{"formula": "AlCl3", "sg": "C2/m", "case": "+2.4% biaxial strain in the (001) plane", "xc": "PBE+D3(BJ)", "unit cell dimension a [Å]": 6.084, "b [Å]": 10.53, "c-axis length [Å]": 6.173, "crystal density [g/cc]": 2.363, "avg. NN distance rNN [Å]": 2.349, "shortest Cl nearest-neighbour distance [Å]": 2.348, "experiment": "AlCl3 (C2/m): a = 5.914, b = 10.234, c = 6.148 Å (diffraction structure refinement, on the paper's own axes); unstrained AlCl3 (D015, C2/m): density 2.44 g/cm³"}
{"formula": "NbCrO4", "sg": "I-4m2", "case": "ε_biax = +1% in the (001) plane", "xc": "r2SCAN meta-GGA", "unit cell dimension a [Å]": 3.938, "c-axis length [Å]": 9.372, "crystal density [g/cc]": 4.773, "avg. NN distance rNN [Å]": 1.982, "shortest Cr nearest-neighbour distance [Å]": 1.999, "distance from chromium to the furthest atom in its first coordination sphere [Å]": 2.005}
{"formula": "ZrSiC2", "sg": "R3m", "case": "ε_biax = +3% in the (0001) plane", "xc": "DFT (PBE)", "unit cell dimension a [Å]": 3.414, "c-axis length [Å]": 16.71, "crystal density [g/cc]": 4.233, "avg. NN distance rNN [Å]": 1.999, "shortest C nearest-neighbour distance [Å]": 1.897, "distance from carbon to the furthest atom in its first coordination sphere [Å]": 2.240}
{"formula": "CuGeSb2S5", "sg": "P3m1", "xc": "rev-vdW-DF2", "unit cell dimension a [Å]": 3.795, "c-axis length [Å]": 14.93, "crystal density [g/cc]": 4.815, "avg. NN distance rNN [Å]": 2.614, "shortest S nearest-neighbour distance [Å]": 2.500, "distance from sulfur to the furthest atom in its first coordination sphere [Å]": 2.877}
{"formula": "ordered PbHf0.5Ti0.5O3", "sg": "P4mm", "case": "-1% uniaxial strain parallel to [001]", "xc": "DFT (PBEsol)", "unit cell dimension a [Å]": 5.644, "c-axis length [Å]": 4.146, "crystal density [g/cc]": 9.261, "avg. NN distance rNN [Å]": 2.046, "shortest Hf nearest-neighbour distance [Å]": 1.986, "distance from hafnium to the furthest atom in its first coordination sphere [Å]": 2.161}
{"formula": "AlIrRuTi", "sg": "P4mm", "case": "+2% uniaxial strain parallel to [110]", "xc": "DFT (PBEsol)", "unit cell dimension a [Å]": 3.065, "c-axis length [Å]": 5.952, "crystal density [g/cc]": 10.94, "avg. NN distance rNN [Å]": 2.591, "shortest Al nearest-neighbour distance [Å]": 2.596, "distance from aluminum to the furthest atom in its first coordination sphere [Å]": 3.065}
{"formula": "HfZr2TiO8", "sg": "Pm", "case": "+1.2% biaxial strain in the (001) plane", "xc": "DFT (PBEsol)", "unit cell dimension a [Å]": 5.398, "b [Å]": 3.449, "c-axis length [Å]": 7.517, "crystal density [g/cc]": 6.588, "avg. NN distance rNN [Å]": 2.020, "shortest Zr nearest-neighbour distance [Å]": 2.063}
{"formula": "TaP", "sg": "P-6m2", "case": "-1.5% biaxial strain in the (11-20) plane", "xc": "r2SCAN meta-GGA", "unit cell dimension a [Å]": 3.293, "c-axis length [Å]": 3.265, "crystal density [g/cc]": 11.32, "avg. NN distance rNN [Å]": 2.508, "shortest P nearest-neighbour distance [Å]": 2.508, "distance from phosphorus to the furthest atom in its first coordination sphere [Å]": 2.521, "experiment": "unstrained TaP (α): density 11.04 g/cm³ (X-ray)"}
{"formula": "Zn2PBr", "case": "two-dimensional structure", "xc": "DFT (PBEsol)", "unit cell dimension a [Å]": 3.959, "avg. NN distance rNN [Å]": 2.354, "height difference Δz between the highest and lowest atoms [Å]": 3.625, "shortest P nearest-neighbour distance [Å]": 2.249, "distance from phosphorus to the furthest atom in its first coordination sphere [Å]": 2.287}
{"formula": "Ni6MoSi6", "sg": "P6/mmm", "case": "+1.2% biaxial strain in the (0001) plane", "xc": "DFT (PBE)", "unit cell dimension a [Å]": 4.936, "c-axis length [Å]": 7.478, "crystal density [g/cc]": 6.491, "avg. NN distance rNN [Å]": 2.375, "shortest Ni nearest-neighbour distance [Å]": 2.349, "distance from nickel to the furthest atom in its first coordination sphere [Å]": 2.553}
{"formula": "ordered Sn0.25Si0.25Ge0.5", "sg": "Fmm2", "case": "ε_biax = +3% in the (001) plane", "xc": "DFT (PBEsol)", "unit cell dimension a [Å]": 4.251, "b [Å]": 10.18, "c-axis length [Å]": 9.995, "crystal density [g/cc]": 4.484, "avg. NN distance rNN [Å]": 2.480, "shortest Si nearest-neighbour distance [Å]": 2.444}
{"formula": "Li3TaO4", "sg": "I4/mmm", "xc": "DFT (PBEsol)", "unit cell dimension a [Å]": 4.086, "c-axis length [Å]": 8.484, "crystal density [g/cc]": 6.231, "avg. NN distance rNN [Å]": 2.000}
{"formula": "VNbTaN3", "sg": "P3m1", "xc": "r2SCAN meta-GGA", "unit cell dimension a [Å]": 2.891, "c-axis length [Å]": 8.407, "crystal density [g/cc]": 10.01, "avg. NN distance rNN [Å]": 2.162}
{"formula": "Ta5NbC6", "sg": "Pmmm", "case": "-3% biaxial strain in the (001) plane", "xc": "DFT (PBE)", "unit cell dimension a [Å]": 3.068, "b [Å]": 4.348, "c-axis length [Å]": 9.684, "crystal density [g/cc]": 13.75, "avg. NN distance rNN [Å]": 2.174, "shortest C nearest-neighbour distance [Å]": 2.174}
{"formula": "ordered PtSi0.25Ge0.75", "sg": "Pm", "case": "ε_biax = -1% in the (010) plane", "xc": "DFT (PBEsol)", "unit cell dimension a [Å]": 5.651, "b [Å]": 3.716, "c-axis length [Å]": 5.997, "crystal density [g/cc]": 13.53, "avg. NN distance rNN [Å]": 2.459, "shortest Si nearest-neighbour distance [Å]": 2.396}
{"formula": "ordered Ga0.25Al0.75P0.25As0.75", "sg": "Cm", "case": "+0.8% uniaxial strain parallel to [010]", "xc": "DFT (PBE)", "unit cell dimension a [Å]": 13.30, "b [Å]": 4.050, "c-axis length [Å]": 6.934, "crystal density [g/cc]": 3.672, "avg. NN distance rNN [Å]": 2.436, "shortest P nearest-neighbour distance [Å]": 2.393}